First-principles data

## V₂Se₂Te, ultrathin sheet
DFT (PBE) results
magnetization M: 0.51 μB/atom

## Al₃As₂PO₁₂ (space group #5), ε_[001] = +1.6%, uniaxial
DFT (PBE) results
strain-induced change in total energy: 0.638 meV/atom
uniaxial tensile stress (negative in compression): 1.109 GPa

## CdSn₃O₄ (space group #25)
DFT-LDA results
remark: doubtful
density of states within about 0.2 eV of the Fermi energy: 0.113 states/eV per atom

## ScAlIn₂O₆ (space group #146)
DFT (PBEsol) results
calculated E_gap: 2.55 eV

## platinum disulphide, ultrathin sheet
LDA (VWN) results
calculated E_gap: 1.73 eV

## Pb2SiC (space group R3m)
MACE-MPA-0 (machine-learned potential) results
remark: doubtful: it relaxed to a cell whose proportions differ from the given one's by over 8%
formation energy: 0.72 eV atom⁻¹

## MgCu3O4 (space group P3m1)
DFT (PBEsol) results
formation energy: -0.96 eV atom⁻¹

## Fe₃CoB₄ (space group #6), ε_[010] = -3.6%, uniaxial
PW91 results
density of states within about 0.2 eV of the Fermi energy: 0.632 states/eV per atom
spin polarisation near the Fermi level: -68.67 %
maximum site-projected spin moment: 1.318 μ_B

## In₃AsSb₂ (space group #44)
DFT (PBEsol) results
formation energy: -0.11 eV atom⁻¹

## Rb₅Fe₂VO₆ (space group #122)
PBE+U results
magnetization M: 0.43 μB/atom

## Mg4VN4 (space group P-43m), -1.2% biaxial strain in the (001) plane
DFT (PBE) results
density of states within about 0.2 eV of the Fermi energy: 0.316 states/eV per atom
spin polarisation near the Fermi level: 99.84 %
maximum site-projected spin moment: 0.803 μ_B

## ordered Hf₀.₅Ti₀.₅Ge (space group #31)
PET-OMAD-S (machine-learned potential) results
G_VRH: 69.05 GPa
Hill-averaged Young's modulus: 175.7 GPa

## cesium hexachlororhenate(IV) (space group #225)
DFT (PBE) results
lattice constant a: 10.56 Å
D_calc: 3.749 g cm⁻³
average distance from each atom to its closest neighbor: 2.682 Å
observed: a = 10.255 Å (diffraction)

## In₂Ga₂AlSb₅ (space group #160)
DFT (PBE) results
G_VRH: 23.18 GPa
Hill-averaged Young's modulus: 58.62 GPa
elastic modulus C11: 74.93 GPa
elastic modulus C12: 26.54 GPa
elastic modulus C13: 21.83 GPa
elastic modulus C33: 82.92 GPa

## CoCuAl (space group #156)
DFT (PBE) results
remark: doubtful
magnetization M: 0.38 μB/atom

## CaSn₂ZnSe₄ (space group #99), at a pressure of 4 GPa
rev-vdW-DF2 results
density of states within about 0.2 eV of the Fermi energy: 0.215 states/eV per atom

## Ag3AuCu2Sn2 (space group Pm), +3% biaxial strain in the (010) plane
DFT (PBEsol) results
remark: doubtful
strain-induced change in total energy: 7.671 meV/atom

## Ga₂AsBr (space group #160)
DFT-LDA results
atomic volume: 26.1 A^3/atom

## SnSi₁₁ (space group #8), ε_[001] = -0.75%, uniaxial
PET-OMAD-S (machine-learned potential) results
atomic volume: 20.9 A^3/atom

## TaW₂HfS₈ (space group #187)
PBE+D3(BJ) results
calculated E_gap: 0.00 eV

## CdZnSSe (space group #156), ε_[0001] = +3.6%, uniaxial
DFT (PBEsol) results
lattice constant a: 3.966 Å
length of lattice vector c: 6.958 Å
D_calc: 5.060 g cm⁻³
average distance from each atom to its closest neighbor: 2.456 Å
min. S–1NN distance: 2.405 Å
maximum first-shell bond length around sulfur: 2.540 Å

## yttrium orthoniobate (space group #65)
DFT (PBEsol) results
calculated Eg (direct): 2.417 eV
observed: YNbO4 (C2/c): optical gap 4.3 eV (luminescence excitation spectrum)

## ordered Hf₀.₇₅Zr₀.₂₅S₂ (space group #12)
DFT (r2SCAN) results
calculated Eg (direct): 0.585 eV

## AgCuAl2 (space group Pmm2), +1.5% uniaxial strain along [001]
DFT (PBE) results
density of states within about 0.2 eV of the Fermi energy: 0.266 states/eV per atom
⟨vF⟩: 8.289 10⁵ m/s
strain-induced change in total energy: 0.766 meV/atom
uniaxial tensile stress (negative in compression): 1.196 GPa

## CdZnSn₂Sb₄ (space group #5)
DFT (PBE) results
lattice constant a: 9.200 Å
lattice parameter b: 13.00 Å
length of lattice vector c: 6.507 Å
D_calc: 5.443 g cm⁻³
average distance from each atom to its closest neighbor: 2.755 Å

## anatase titanium(IV) oxide (space group #141), (110)-plane biaxial strain: -0.5%
GFN1-xTB (tight binding) results
remark: doubtful
orientationally averaged effective hole mass (harmonic average): 1.193 m_e
observed: unstrained TiO2 (anatase, I41/amd): hole mass 0.8 m_e (298 K)

## germanium(II) selenide, ultrathin sheet, in-plane uniaxial ε = -1%, ⊥ shortest lattice translation
DFT (PBE) results
ionization potential: 4.20 eV

## NiPd (space group #187)
DFT (PBEsol) results
B0: 206 GPa

## Ta₃Nb₄VN₈ (space group #8), (001)-plane biaxial strain: -1.2%
DFT (PBEsol) results
density of states within about 0.4 eV of the Fermi energy: 0.117 states/eV per atom
strain-induced change in total energy: 7.346 meV/atom
mean in-plane stress (negative in compression): -9.638 GPa

## TiSiC₂ (space group #156), (0001)-plane biaxial strain: -0.75%
PBE+D2 results
orientationally averaged effective hole mass (harmonic average): 0.550 m_e
strain-induced change in total energy: 1.559 meV/atom
mean in-plane stress (negative in compression): -2.697 GPa

## Li₂HfMoO₄ (space group #187)
DFT (r2SCAN) results
remark: doubtful: it includes the strain energy of another functional's geometry
formation energy: -2.26 eV atom⁻¹

## ordered Cd₀.₂₅Zn₀.₇₅O (space group #115)
PET-OMat-S (machine-learned potential) results
remark: without LO-TO splitting
highest phonon wavenumber at q = 0 (without LO–TO splitting): 501 cm^-1